According to r²SCAN, of the electrons alone, at long wavelengths, Sr₁₈NiTi₆Si₂O₃₆ [Fmmm] has an optical refractive index of 2.169 and an optical birefringence of 0.133.
According to HSEsol, Cu₂CdTiSe₄ (copper cadmium titanium selenide) [Pmn2₁] has a magnetization M of 0.00 μ_B/atom.
At the r²SCAN level, a (010) slab of MgAl₃As₃Te [Pmn2₁] shows a surface energy γ of 0.43 J m⁻².
According to r²SCAN, the (011) surface of CuPS [Pnma] has a vacuum work function of 5.29 eV.
At the r²SCAN+rVV10 level, InSbSeS₂ [R3̄m] shows a calculated band gap of 0.89 eV.
According to perturbation theory (r²SCAN), cubic Sc2O3 [Ia-3] (temperature: 900, bands: hse06, carriers: electrons, doping: 19) has an ε∞ used in AMSET of 4.3.
At the r²SCAN level, intermetallic Ca₄TlSn₃ [P4/mmm] shows a crystallographic density Dx of 5.24 g cm⁻³, a decomposition energy ΔEd (compound minus competing phases) of 71 meV atom⁻¹, a cohesive energy (E_coh) of 3.15 eV/atom and a total DOS at the Fermi energy of 0.47 per eV per atom.
At the r²SCAN+U level, Cr3Rh2O12 [Pbcn] shows a formation enthalpy of -1.43 eV/atom.
At the r²SCAN level, Co₂Al₄O₉ (cobalt aluminum oxide) [P3̄c1] shows a bulk elastic modulus of 263 GPa.
According to PBEsol, Hf3Ti2NbN6 [C2/m] has an ωln of 24.8 meV, a clean-limit London penetration depth of 43 nm, a superconducting coherence length in the clean limit of 35 nm, a Fermi-surface variation of the superconducting energy gap Δ of 39 % and a twice the first moment of the Eliashberg function α²F(ω) of 1108 meV².
At the r²SCAN level, intermetallic SrCu₈Au₄Zn [I4/mcm] shows a magnetization M of 0.00 μ_B/atom.
According to HSE06, Sr4SbNSe [I4mm] has a magnetization M of 0.00 μ_B/atom.
According to r²SCAN, Ga₂Sn₂GeO₃N₄ [P6₃/mmc] has a magnetization M of 0.00 μ_B/atom.
At the r²SCAN, for the best-conducting or the mean polarisation level, Nb₂ON₂F [C2/m] (remark: above a zero of ε1 at 2.01 eV that is too damped to count) shows a lowest plasmon resonance energy (max-conductivity or avg. polarization) of 12.96 eV.
At the r²SCAN+rVV10 level, a (213) slab of Ag₂CdGeTe₄ [I4̄] (remark: may be polar) shows a surface energy γ of 0.46 J m⁻².
According to r²SCAN, Mo₂C (molybdenum carbide) [Pbcn] has a logarithmic average phonon frequency ω_log in r2SCAN of 23.3 meV, an intrinsic London penetration depth calculated with r²SCAN of 55 nm, a r2SCAN superconducting coherence length in the clean limit of 51 nm, a relative width of the superconducting gap distribution on the Fermi surface (r2SCAN functional) of 29 % and a λ⟨ω²⟩ (r2SCAN) of 783 meV².
At the r²SCAN+U level, Fe₂F₉ (iron fluoride) [R32] shows a crystallographic density Dx of 3.55 g cm⁻³ and a decomposition energy ΔEd (compound minus competing phases) of 29 meV atom⁻¹.
At the r²SCAN+rVV10 level, Hf2Nb5Te2 [I4/mmm] shows a V/N of 21.2 Å^3/atom.
According to r²SCANh, La₃N₂F₃ [C2/m] has a formation enthalpy of -3.01 eV/atom.
At the r²SCAN level, TiV9W2Si4 [P-4m2] shows a crystallographic density Dx of 7.67 g cm⁻³, a decomposition energy ΔEd (compound minus competing phases) of 55 meV atom⁻¹, a cohesive energy (E_coh) of 5.54 eV/atom and a total DOS at the Fermi energy of 1.14 per eV per atom.
At the HSE06 level, ZrOS [R3̄m] shows a V/N of 18.4 Å^3/atom. In experiments on ZrOS (P213), the volume is 15.40 Å³/atom (diffraction).
At the HSE06 level, HfTa2ON4 [Cmcm] shows a calculated band gap of 2.72 eV.
At the r²SCAN level, intermetallic UOs₂ [Fd3̄m] shows a V/N of 17.7 Å^3/atom. As measured, it has a volume of 17.68 Å³/atom (diffraction).
At the r²SCAN level, Ag₄MoO₄ (silver molybdenum oxide) [I4̄] shows a bulk elastic modulus of 57 GPa.